DFT results

Calculations on titanous fluoride [Cmmm] with r2SCAN+U yield a calculated band gap of 1.41 eV. With r²SCAN, we obtain for Zr2Ti2Zn [C2/c] a calculated band gap of 0.00 eV. Calculations on CsPb [I4₁/acd] with HSE yield a calculated band gap of 0.86 eV. Calculations on Ca3YGa4 [P4/mmm] with r²SCAN yield a calculated band gap of 0.00 eV. Calculations on (NH₄)₂NaFeF₆ [Fm-3m] with GW (G0W0@r2SCAN) yield a calculated band gap of 6.64 eV. Calculations on CrV₄Se₈ [F-43m] with r²SCAN yield a calculated band gap of 0.00 eV. With HSE, we obtain for HfOsBe₄ [F-43m] a calculated band gap of 0.49 eV. Calculations on FeP2O6 [C2/c] with HSE yield a calculated band gap of 3.97 eV. Measurements on AgRhO2 (R-3m) find an optical gap of 1.7 eV (the onset of absorption, at an unstated temperature, by diffuse reflectance, on a powder in KBr). With GW (G0W0@r2SCAN), we obtain for delafossite AgRhO₂ [R-3m] a calculated band gap of 1.47 eV. Calculations on Rb3CaNp2O9 [P-3m1] with HSE yield a calculated band gap of 2.29 eV. Calculations on Al₂Te₂BrCl [Cm] with HSE yield a calculated band gap of 2.92 eV. Calculations on (CH₃NH₃)₂NaRuCl₆ [C2/m] with r2SCAN+rVV10 yield a calculated band gap of 0.59 eV. Calculations on Sc5Ni [C2/m] with r²SCAN yield a calculated band gap of 0.00 eV. With r2SCAN+rVV10, we obtain for Na4I3Br [P2/c] a calculated band gap of 4.28 eV. With r²SCAN, we obtain for Cr2B3 [Cmcm] a calculated band gap of 0.00 eV. With HSE, we obtain for GdSeS [P2₁/c] a calculated band gap of 0.00 eV. Calculations on BaCoO₂ [P3₁21] with HSE yield a calculated band gap of 2.76 eV. Calculations on K2MgSn2S6 [C2/m] with HSE yield a calculated band gap of 2.72 eV. Calculations on Ni₃InGa₂ [P6/mmm] with r²SCAN yield a calculated band gap of 0.00 eV. With HSE, we obtain for CsKO [R3m] a calculated band gap of 2.55 eV. With HSE, we obtain for GeTe2O6 [C2/c] a calculated band gap of 4.75 eV. Calculations on Rb₂UBr₄Cl₂ [C2/m] with r2SCAN+U yield a calculated band gap of 1.73 eV. With HSE, we obtain for Na4TiO4 [P-1] a calculated band gap of 4.95 eV. Calculations on Sr₂NpS₄ [Pbam] with HSE yield a calculated band gap of 2.50 eV.